hybrid DFT (HSE06) run on V4C2AsSe in P-6m2 finished: theoretical band gap = 0.00 eV
HSE06+D3(BJ) run on SnPt3S4Se4 in P3m1, at 0.5 GPa finished: theoretical band gap = 0.33 eV
rMS-RPBEl run on Ru2NiSnSi2 in P4/mmm finished: theoretical band gap = 0.00 eV
DFT-PBEsol run on Ca1 Co1 Cu1 Si2 in I-4m2, No. 119 finished: theoretical band gap = 0.00 eV
hybrid DFT (HSE06) run on Lu3PdNi2 in P4/mmm, -1% biaxial strain in the (100) plane finished: theoretical band gap = 0.00 eV
DFT-PBEsol run on Cd5 O1 Se4 in I-4m2, No. 119 finished: theoretical band gap = 0.23 eV
DFT (r2SCAN) run on Ge1 N1 Sn2 in P63/mmc, No. 194 finished: theoretical band gap = 0.00 eV
DFT-PBEsol run on Ba1 Ir1 O2 in Cmcm, No. 63, +2% biaxial strain in the (010) plane finished: theoretical band gap = 0.00 eV
hybrid DFT (HSE06) run on Cu3 In1 Pb1 S4 in Ama2, No. 40 finished: theoretical band gap = 1.80 eV
vdW-DF-cx run on Ba2 I6 Sr1 in P-62m, No. 189, +1.6% uniaxial strain along [11-20], other dimensions held finished: theoretical band gap = 2.95 eV
hybrid DFT (HSE06) run on La2Sn2O7 in Fd-3m finished: theoretical band gap = 4.48 eV [measured: optical gap 3.93 eV (cubic, hydrothermal powder, 13 nm crystallites, from absorption edge, UV-vis diffuse reflectance)]
HSE06+D3(BJ) run on Bi1 Sb1 Se2 Te1 in P3m1, No. 156 finished: theoretical band gap = 0.70 eV [measured: Bi1 Sb1 Se2 Te1 (alloy, R-3m): band gap 0.26 eV (5 K, onset of infrared transmittance)]
DD-RSH-CAM run on Cu2 O2 Sr1 in I41/amd, No. 141 finished: theoretical band gap = 3.97 eV [measured: band gap 3.3 eV]
hybrid DFT (HSE06) run on Cu2 K1 Rb3 Sb2 in Pm, No. 6, -1.2% uniaxial strain along [100] finished: theoretical band gap = 1.76 eV
hybrid DFT (HSE06) run on Ir5 Ta3 Ti3 W1 in Cmm2, No. 35, at 10 GPa finished: theoretical band gap = 0.00 eV
r2SCAN+rVV10 run on SiSb2Te4 in R3m, R3m order with 10% unlike pairs finished: theoretical band gap = 0.00 eV
mBJ run on Cd3 Hg2 Te6 Zn1 in Cm, No. 8 finished: theoretical band gap = 1.09 eV
GW (G₀W₀@r2SCAN) run on As7 Ga6 In1 in R3m, No. 160, -2.4% biaxial strain in the (0001) plane, other dimensions held finished: theoretical band gap = 1.32 eV
GW (G₀W₀@PBEsol) run on BaSrCa4P4 in C2/m finished: theoretical band gap = 2.40 eV
HSE06+D3(BJ) run on FeMgSe in P-3m1 finished: theoretical band gap = 0.00 eV
DFT (r2SCAN) run on S2 Se6 Sn3 W1 in P3m1, No. 156 finished: theoretical band gap = 0.00 eV
hybrid DFT (HSE06) run on Cd3 Hg1 Te4 in Pmm2, No. 25 finished: theoretical band gap = 1.07 eV [measured: Cd0.75Hg0.25Te (alloy, F-43m): optical gap 1.03 eV (film, electrodeposited, annealed at 300 C, optical absorption)]
DFT (r2SCAN) run on S1 Sb3 Y4 in Pmm2, No. 25, +0.5% biaxial strain in the (100) plane finished: theoretical band gap = 0.00 eV
GW (G₀W₀@HSE06) run on ilmenite-type LiNbO3 in R-3 finished: theoretical band gap = 6.42 eV [measured: LiNbO3 (R3c): band gap 4.19 eV (ultraviolet reflectivity)]
hybrid DFT (HSE06) run on O6 Pb1 Sr2 Zr1 in C2/m, No. 12 finished: theoretical band gap = 3.79 eV
hybrid DFT (HSE06) run on Al1 Ga3 Na4 O8 in P1, No. 1 finished: theoretical band gap = 4.92 eV
hybrid DFT (HSE06) run on As2 Cl1 In1 Se4 in C2/m, No. 12 finished: theoretical band gap = 1.53 eV
HSE03 run on Cd1 Ga2 Mg1 Ni4 in Cmmm, No. 65, on the lattice of MgCdPt4Ga2 finished: theoretical band gap = 0.00 eV
revPBE0 run on In1 Li1 Na1 S4 Sb1 in P2/m, No. 10 finished: theoretical band gap = 2.39 eV
hybrid DFT (HSE06) run on Al3 As2 Ga1 P2 in Amm2, No. 38, -0.8% biaxial strain in the (010) plane finished: theoretical band gap = 1.85 eV
DFT-PBEsol run on Mn1 Nb1 Ni2 in I4/mmm, No. 139, spins 120° spiral finished: theoretical band gap = 0.00 eV
HSEsol run on PbCN2 in P63/mmc finished: theoretical band gap = 1.22 eV